DFT results

Within r²SCAN+SOC, the (11-20) surface of TiVMo2N4 (P-6m2) (4.2 Å film) is found to have a surface energy of 2.81 J/m².

Within rev-vdW-DF2, the (110) surface plane of cubic MgAg2Cu (Fm-3m) (film thickness 11.1 Å) (remark: doubtful: it includes the strain energy of another functional's geometry) is found to have a surface energy of 1.09 J/m².

Sc-site Ti in tetragonal ScSnTe (P4/nmm) (substitution level 1/8) was studied in PET-OMat-S (machine-learned potential), where its substitution energy equals 1.17 eV.

orthorhombic Mg2PdO4 (Imma) was studied in r²SCAN, where its lattice constant a equals 5.930 Å, its lattice constant b equals 6.040 Å and its lattice constant c equals 8.520 Å.

Ba-site Y in rhombohedral Ba2LaTaO6 (R-3) (doped with 12.5% yttrium) was studied in HSE, where its calculated widest gap near the Fermi level equals 4.942 eV and its calculated gap between filled and empty levels equals 0.000 eV.

The (111) surface plane of cubic YbPt3 (Pm-3m) (film thickness 4.7 Å) was studied in r²SCAN, where its surface energy equals 1.46 J/m².

The (110) surface plane of monoclinic V2TaNb2C5 (C2/m) (film thickness 11.6 Å) was studied in SG4 (remark: doubtful: it includes the strain energy of another functional's geometry), where its surface energy equals 3.36 J/m².

Within r²SCAN, Nb3In (Pm-3n) is found to have a density of states within about 0.4 eV of the Fermi level of 1.253 states/eV per atom.

W substituting for Bi in Mg2YBiO6 (R3) (1 in 4) was studied in r²SCAN+rVV10 (remark: doubtful), where its net spin moment of the cell equals 0.482 μB and its largest spin moment on one atom equals 0.030 μB.

The (11-20) surface plane of rhombohedral SrGeF6 (R-3m) (film thickness 7.1 Å) was studied in LDA (remark: doubtful: it includes the strain energy of another functional's geometry), where its surface energy equals 0.31 J/m².

Within MACE-MPA-0 (machine-learned potential), a neutral Sn antisite on the Se site (site 2 of 3) in orthorhombic Pb3SnSe4 (Pmn21) (32-site supercell, all Δμ = 0 relative to the elemental phases) is found to have a formation energy of 1.98 eV.

Within BEEF-vdW, Bi-site Ti in monoclinic Bi2S3O12 (C2/c) (substitution level 1/4) (remark: doubtful: differences from other cells or methods may come from unequal k-meshes, smearings or other settings) is found to have a largest spin moment on one atom of 0.902 μB.

The (101) surface of LaTaO4 (I41/a) (9.7 Å film) was studied in r²SCAN, where its surface energy equals 1.05 J/m².

Within r²SCAN, the (100) surface of TiV3 (P4/nmm) (4.5 Å film) is found to have a mean distance to the nearest neighbour of 2.507 Å, a distance between the film's outermost nuclei of 2.906 Å and a shortest distance between two atoms of 2.453 Å.

Pt-site B in 1T-PtTe2 (substitution level 1/18) was studied in MS-PBEl, where its density of states within about 0.4 eV of the Fermi level equals 0.368 states/eV per atom.

The neutral Cd vacancy (site 4 of 6) in trigonal Cd6STe5 (P3m1) (36-site supercell, all Δμ = 0 relative to the elemental phases) was studied in WC (remark: doubtful: it includes the strain energy of another functional's geometry), where its formation energy equals 2.34 eV.

Within HSE, monoclinic ZrTi3Nb3 (P21/m) (remark: doubtful: it includes the strain energy of another functional's geometry) is found to have a formation energy of 0.10 eV per atom.

A slab model of the (100) surface of Fe2CoPdNi2 (thickness t ≈ 11 Å (ordered-cell indices)) was studied in GGA-PBEsol, where its density of states within about 0.2 eV of the Fermi level equals 1.027 states/eV per atom, its spin polarisation near the Fermi level equals -64.35 % and its largest spin moment on one atom equals 2.975 μB.

The (010) surface plane of monoclinic Sr2FeNbO6 (P21/c) (film thickness 8.3 Å) was studied in HSE (remark: not the ground state), where its magnetic moment equals 0.50 μB per atom.

rhombohedral ZnCN2 (R-3m) was studied in GGA-PBEsol, where its volume equals 10.5 Å³ per atom. Measurements on ZnCN2 (I-42d) find a volume of 13.16 Å³/atom (293 K, diffraction).

N-site Cl in tetragonal LaRh2B2N (I4/mmm) (substitution level 1/5) was studied in HSE, where its density of states within about 0.4 eV of the Fermi level equals 0.175 states/eV per atom.

Sn-site Ag in cubic perovskite BaSnO3 (substitution level 1/7) was studied in GGA-PBEsol, where its substitution energy equals 6.61 eV.

Within r²SCAN, the (110) surface plane of cubic ScNi (Pm-3m) (film thickness 13.3 Å) is found to have a work function of 3.59 eV.

Mg2MoWSe8 (P2) was studied in PET-OMAD-S (machine-learned potential), where its transverse speed of sound in a polycrystal equals 1.691 km/s and its elastic Debye temperature equals 199.4 K.

Within GGA-PBEsol, In-site Ge in tetragonal ordered LiIn0.5Ga0.5S2 (I-4) (substitution level 1/4) (remark: doubtful) is found to have a net spin moment of the cell of 0.109 μB and a largest spin moment on one atom of 0.021 μB.

Within N12, VRh3 (Pm-3m) is found to have a density of states within about 0.4 eV of the Fermi level of 0.829 states/eV per atom.

Within r²SCAN+SOC, Hf substituting for Ti (3-fold site) in Ti2WC2 (R3m) (1 in 14) is found to have a density of states within about 0.4 eV of the Fermi level of 0.271 states/eV per atom.

S-site Te in monoclinic Pb3SSe2 (C2/c) (substitution level 1/6) was studied in optB88-vdW (remark: doubtful: it includes the strain energy of another functional's geometry), where its substitution energy equals 0.77 eV.

Te-site Bi (site 4 of 4) in monoclinic ordered GaTe0.5Se0.125S0.375 (Pm) (substitution level 1/8) was studied in r²SCAN+D3(BJ), where its lattice constant a equals 6.708 Å, its lattice constant b equals 3.796 Å, its lattice constant c equals 16.68 Å and its change in volume per atom equals 0.116 %.

The (010) surface plane of orthorhombic CaIr2B2 (Fddd) (film thickness 9.2 Å) was studied in GGA-PBEsol, where its calculated band gap equals 0.00 eV.

Within r²SCAN+SOC, the (100) surface of Au2SnBi (Pmmn) (6.6 Å film) (remark: doubtful: it includes the strain energy of another functional's geometry) is found to have a surface energy of 0.62 J/m².

Ge-site Zn in rutile GeO2 (substitution level 1/16) was studied in r²SCAN (remark: doubtful: the moment doesn't fit the electron count, so bands are partly filled on this k-mesh), where its calculated widest gap near the Fermi level equals 2.467 eV and its calculated gap between filled and empty levels equals 0.000 eV. Experimentally, undoped GeO2 (rutile, P42/mnm) has a band gap of 4.68 eV.